Computed values

We ran r2SCAN+rVV10 on B2 LiHg and found that its ΔHf is -0.4 eV/atom. Experimentally, it has a formation enthalpy of -87 kJ/mol (291 K, thermochemical data quoted from Bichowsky and Rossini).

We ran DFT (r2SCAN) on Nb3PTe3 (P6_3/m) and found that its ΔHf is -0.7 eV/atom.

When BeZrO3 (R-3c) is calculated with DFT (r2SCAN), the ΔHf is -3.3 eV/atom.

When K3NbS4 (I-43m) is calculated with hybrid DFT (HSE06), the ΔHf is -1.3 eV/atom.

We ran r2SCAN+rVV10 on HgNbO3 (I41/amd) and found that its ΔHf is -2.2 eV/atom.

When RePTe (Pmn2_1) is calculated with r2SCAN+rVV10, the ΔHf is -0.1 eV/atom.

When Li4SrP2 (R-3m) is calculated with r2SCAN+rVV10, the ΔHf is -1.0 eV/atom.

We ran r2SCAN+rVV10 on MgZnTe2 (P-4m2) and found that its ΔHf is -0.8 eV/atom.

When KIr2B2 (I4/mmm) is calculated with DFT (r2SCAN), the ΔHf is -0.3 eV/atom.

We ran DFT (r2SCAN) on La3Y4Pd2Ag3 (P4/mmm) and found that its ΔHf is -0.4 eV/atom.

When NaSrAg2As2 (P-3m1) is calculated with DFT (r2SCAN), the ΔHf is -0.6 eV/atom.

When Ba2HfPoO6 (C2/m) is calculated with DFT (PBEsol), the ΔHf is -2.6 eV/atom.

We ran DFT (r2SCAN) on CaZnSi (I4_1md) and found that its ΔHf is -0.5 eV/atom.

We ran DFT (r2SCAN) on KLuMg(CN2)F4 (Pnma) and found that its ΔHf is -2.6 eV/atom.

When Li3Cu2P2 (P6_3mc) is calculated with DFT (r2SCAN), the ΔHf is -0.5 eV/atom.

We ran r2SCAN+rVV10 on kalsilite (KAlSiO4) (P63) and found that its ΔHf is -3.1 eV/atom. In experiments on it, the formation enthalpy is -2131.4 kJ/mol (kalsilite, 298.15 K).

We ran r2SCAN+rVV10 on Ra2ZrTe4 (I4/mmm) and found that its ΔHf is -1.5 eV/atom.

When Pd2B (P-3m1) is calculated with DFT (PBEsol), the ΔHf is -0.2 eV/atom.

We ran DFT (r2SCAN) on Cs3Nb(O2)4 (I-42m) and found that its ΔHf is -1.5 eV/atom.

We ran DFT (r2SCAN) on Zr4PtCu (I422) and found that its ΔHf is -0.5 eV/atom.

We ran r2SCAN+rVV10 on Cs2AgAuS2 (C2/m) and found that its ΔHf is -0.9 eV/atom.

When RbF3 (I4/mcm) is calculated with r2SCAN+rVV10, the ΔHf is -1.6 eV/atom.

When Li3NbS4 (Pm-3m) is calculated with DFT (r2SCAN), the ΔHf is -1.1 eV/atom.

We ran DFT (r2SCAN) on trisodium niobate (I-43m) and found that its ΔHf is -2.4 eV/atom.